DFT results

The (100) surface of EuTiO3Cl (space group C2/m) (9.3 Å film) was studied in GGA-PBEsol, where its calculated band gap equals 0.0 eV.
Within MS-PBEl, the (110) surface of Mg2GeO4 (space group Pbam) (8.9 Å film) is found to have a calculated band gap of 2.0 eV. As measured, Mg2GeO4 (spinel, Fd-3m) has an optical gap of 5.1 eV (film, spectroscopic ellipsometry).
Sr3NBi (space group P63/mmc) was studied in N12, where its calculated band gap equals 0.0 eV. Experiment gives Sr3NBi (Pm-3m) a band gap of 0.89 eV (powder, diffuse reflectance).
the NaAlH4 (101) surface (space group I41/a) (film 13.5 angstroms in thickness) was studied in HISS, where its calculated band gap equals 6.1 eV.
The (11-20) surface of Hf4AlC2Te (space group P-6m2) (8.4 Å film) was studied in GGA-PBEsol, where its calculated band gap equals 0.0 eV.
Within r²SCAN, the Bi3SeS3 (010) surface (space group P21/m) (film 5.7 angstroms in thickness) is found to have a calculated band gap of 0.0 eV.
Within GGA-PBEsol, the Ir2Rh (001) surface (space group Immm) (film 8.1 angstroms in thickness) is found to have a calculated band gap of 0.0 eV.
Within GGA-PBEsol, Zr3AuC (space group Cmcm) is found to have a calculated band gap of 0.0 eV.
Ba2SrLu4O9 (space group R32) was studied in DD-r2SCANH, where its calculated band gap equals 5.6 eV.
Within HSE03, PdFeTe2 (space group P-3m1) is found to have a calculated band gap of 0.0 eV.
the MgZr2 (10-11) surface (space group C2/m) (film 5.5 angstroms in thickness) was studied in HSE, where its calculated band gap equals 0.0 eV.
Within HSE, CoCu (space group R-3m) is found to have a calculated band gap of 0.0 eV.
the PtAgCu2 (100) surface (space group I4/mmm) (film 8.0 angstroms in thickness) was studied in HSE03, where its calculated band gap equals 0.0 eV.
Within r2SCAN+rVV10, Ti3Fe2Ru4Si3 (space group Imm2) is found to have a calculated band gap of 0.4 eV.
Within HISS, the (001) surface of LiYF4 (space group I41/a) (5.3 Å film) is found to have a calculated band gap of 9.9 eV. In the lab, bulk LiYF4 (scheelite, I41/a) shows a band gap of 10.3 eV (single crystal).
Within HSE03, the Ag2PbBr4 (110) surface (space group C2/m) (film 4.2 angstroms in thickness) is found to have a calculated band gap of 2.4 eV.